Computed values

| formula | symmetry | theory | remark | cell volume per atom [Å3/atom] | lab value |
|---|---|---|---|---|---|
| argyrodite (Ag8GeS6) | - | DFT-PBE | it relaxed far from the starting structure | 20.9 | volume 19.99 Å³/atom (diffraction) |
| YAlO3 | Pnma | DFT-PBE | - | 10.4 | YAlO3 (P63/mmc): volume 12.34 Å³/atom (diffraction) |
| lillianite (Pb3Bi2S6) | - | MS2 | - | 25.8 | volume 25.89 Å³/atom (diffraction) |
| CaTe2O5 | P2_1/c | DFT (LDA) | - | 15.7 | volume 16.87 Å³/atom (293 K, diffraction) |
| cubic sodium chlorate | - | AM05 | - | 15.0 | volume 14.18 Å³/atom (diffraction) |
| α-Ti | P63/mmc | MS2 | - | 17.2 | volume 17.66 Å³/atom (diffraction) |
| RbCu2VS4 | Ama2 | revPBE+D3 | - | 21.4 | volume 22.71 Å³/atom (293 K, diffraction) |
| Na3VB6O13 | P2_12_12_1 | SCAN | - | 10.4 | volume 10.77 Å³/atom (273 K, diffraction) |
| monoclinic neodymium dititanate | P2_1 | DFT-PBE | - | 12.7 | volume 12.26 Å³/atom (293 K, diffraction) |
| zircon-type ytterbium orthovanadate | - | r2SCAN+D3 | - | 12.8 | volume 12.87 Å³/atom (diffraction) |
| B-type samaria | - | DFT-PBEsol | - | 14.7 | volume 14.97 Å³/atom (diffraction) |
| dysprosia (Dy2O3) | Ia-3 | r2SCAN+D4 | - | 14.8 | volume 15.01 Å³/atom (diffraction) |